Computed values

At the DFT-PBE level, Tm₂CdS₄ thiospinel shows a length of lattice vector a of 11.178 angstrom. When it is measured, a = 11.1 Å (spinel). At the r2SCAN+rVV10 level, RbAuI₃ in C2/m shows a length of lattice vector a of 13.411 angstrom, a b-axis lattice constant of 7.923 angstrom, a cell parameter along the c axis of 8.559 angstrom and a unit cell parameter beta of 119.11 deg. Experiment gives it a = 13.447, b = 7.873, c = 8.767 Å (single crystal, 200 K, single-crystal X-ray diffraction, on the paper's own axes). At the DFT-PBE level, L12 ZrRh3 in Pm-3m shows a length of lattice vector a of 3.955 angstrom. Experimentally, it has a = 3.921 Å (Cu3Au type). According to optB86b-vdW, europium in Im3̄m has a length of lattice vector a of 4.262 angstrom. According to DFT-r2SCAN, carbon in Fd3̄m has a length of lattice vector a of 3.560 angstrom. In experiments on it, a = 3.567 Å (diamond, 298 K, recovered after high-pressure laser heating, powder XRD). At the optB86b-vdW level, bertrandite (Be₄Si₂O₇(OH)₂) shows a length of lattice vector a of 8.720 angstrom, a b-axis lattice constant of 15.175 angstrom and a cell parameter along the c axis of 4.578 angstrom. Experiment gives Be4Si2O7(OH)2 (Cmc21) a = 8.713, b = 15.268, c = 4.568 Å (diffraction, on the paper's own axes). At the AM05 level, fluorite-type lutetium dihydride shows a length of lattice vector a of 4.971 angstrom. In the lab, it shows a = 5.033 Å (cubic fluorite-type, powder). At the r2SCAN+rVV10 level, PbBi2S4 in Pnma shows a length of lattice vector a of 11.846 angstrom, a b-axis lattice constant of 4.062 angstrom and a cell parameter along the c axis of 14.552 angstrom. Experiment gives it a = 11.79, b = 4.1, c = 14.59 Å (diffraction, on the paper's own axes). At the r2SCANh level, Na2Ti3O7 in P21/m shows a length of lattice vector a of 8.534 angstrom, a b-axis lattice constant of 3.775 angstrom, a cell parameter along the c axis of 9.111 angstrom and a unit cell parameter beta of 101.73 deg. At the optB86b-vdW level, BaSn₅ in P6/mmm shows a length of lattice vector a of 5.408 angstrom and a cell parameter along the c axis of 7.066 angstrom. Measurements on BaSn5 (P6/mmm) find a = 5.368, c = 7.097 Å (hexagonal, AlB2-derived variant, 300 K, powder x-ray diffraction with Si internal standard). According to SCAN, Sr-åkermanite (strontium magnesium disilicate) in P4̄2₁m has a length of lattice vector a of 7.987 angstrom and a cell parameter along the c axis of 5.142 angstrom. In the lab, Sr2MgSi2O7 (P-421m) shows a = 8.01, c = 5.164 Å (powder X-ray diffraction). At the r2SCAN+rVV10 level, half-Heusler ErPdBi shows a length of lattice vector a of 6.601 angstrom. Experiment gives it a = 6.595 Å (300 K, powder X-ray diffraction). At the HSE06+D3 level, BaGd2CuO5 in Pnma shows a length of lattice vector a of 12.164 angstrom, a b-axis lattice constant of 5.658 angstrom and a cell parameter along the c axis of 7.138 angstrom. When BaGd2CuO5 (Pnma) is measured, a = 12.321, b = 5.724, c = 7.226 Å (diffraction, on the paper's own axes). According to PBE0, LaAu₂Ge₂ in I4/mmm has a length of lattice vector a of 4.472 angstrom and a cell parameter along the c axis of 10.449 angstrom. When LaAu2Ge2 (I4/mmm) is measured, a = 4.422, c = 10.45 Å (ThCr2Si2-type tetragonal, 300 K, powder XRD). According to vdW-DF3-opt2, 1T-titanium disulfide has a length of lattice vector a of 3.383 angstrom and a cell parameter along the c axis of 5.622 angstrom. Measurements on it find a = 3.408, c = 5.701 Å (CdI2 type). According to r2SCAN0, Ta in Im-3m has a length of lattice vector a of 3.303 angstrom. As measured, it has a = 3.3 Å (cubic).